We ran PET-OMat-S (machine-learned potential) on Sb2FeNiS2 in Pm and found that its incompressibility is 80 GPa.
When AlB5N6 in Amm2 (under an applied pressure of 3 GPa) is calculated with GFN1-xTB (tight binding), the atomic volume is 9.3 A^3/atom.
When CdLiF3 in Pm-3m is calculated with PBEsol, the calculated density is 3.548 g/cm^3, the mean NN distance is 2.357 Å, the unit cell dimension a is 4.354 Å and the average Li-site bond length (12 nearest neighbors) is 3.079 Å.
As measured, unstrained HfS2 (P-3m1) has a highest zone-centre phonon of 336 cm⁻¹ (single crystal, Raman scattering). When 1T-HfS2 in P-3m1 (-1.5% (0001) biaxial strain) is calculated with PBE+D3(BJ) (remark: without LO-TO splitting), the top zone-centre optical mode is 342 cm⁻¹.
We ran Stillinger-Weber (force field) on Zn5CdSeTe5 in P3m1 (+1.6% (11-20) biaxial strain) and found that its elastic strain energy is 3.834 meV/atom and its mean biaxial stress (tension positive) is 1.355 GPa.
When a two-dimensional crystal of BiSb3Se2Te4 (uniaxial ε = +1% along the shortest lattice translation) is calculated with PBEsol, the unit cell dimension a is 4.225 Å, the b lattice parameter is 7.240 Å, the mean NN distance is 2.971 Å, the vertical distance between the top and bottom atoms is 7.063 Å, the shortest Te–neighbor distance in the first coordination shell is 2.937 Å and the longest Te bond length in the first coordination shell is 3.040 Å.
We ran PBEsol on Ag3Ni2Sr in P6/mmm ((0001) biaxial strain, ε∥ = +1%, ε⊥ = 0) and found that its elastic strain energy is 2.204 meV/atom and its mean biaxial stress (tension positive) is 1.981 GPa.
When ordered Si0.5Ge0.25Sn0.25 in P-4m2 (uniaxially strained by -2% along [001]) is calculated with MACE-MPA-0 (machine-learned potential), the lowest zone-center optical phonon frequency (negative if imaginary) is 88.13 cm⁻¹.
We ran r2SCAN on ordered In0.75Ga0.25P in Cm and found that its E_form is -0.38 eV atom⁻¹.
As measured, unstrained SrO (NaCl type, Fm-3m) has a smallest direct gap of 5.79 eV (single crystal, 2 K, direct gap at X point). When rock-salt SrO in Fm-3m (-2% uniaxial strain along [001]) is calculated with SCAN, the calculated lowest direct bandgap is 3.841 eV.
We ran PET-OMat-S (machine-learned potential) on AlBNAs in R3m (-2.25% (10-10) biaxial strain) and found that its lowest zone-center optical phonon frequency (negative if imaginary) is 140.6 cm⁻¹.
We ran AM05 on Fe3Co2Ni in P4/mmm and found that its electronic density of states near the Fermi level (within about 0.2 eV) is 1.073 states/eV per atom, its DOS spin polarization near EF is -75.16 % and its largest local magnetic moment (spin contribution) is 2.686 μB.